Calculated properties

half-Heusler titanium cobalt antimonide in F$\bar{4}$3m / BEEF-vdW / calculated band-gap energy 1.1 eV
Zn$_2$MoO$_4$(TeO$_3$) in P2$_1$ / optB88-vdW / calculated band-gap energy 3.3 eV
Bi12TiO20 in I23 / DFT-HSE06 / calculated band-gap energy 3.6 eV [lab value: band gap 3.1 eV (optical absorption edge)]
IrSi$_3$ (iridium trisilicide) in P6$_3$mc / rev-vdW-DF2 / formation enthalpy 0.1 eV/atom